| compound | space group | functional | largest driving force per Mo atom to decompose in water at pH 0 from −0.2 to 0.2 V [eV] |
|---|---|---|---|
| Mo3S4 | P63/m | derived from a Pourbaix diagram (r2SCAN, with tabulated energies of ions and oxides) | 0.77 |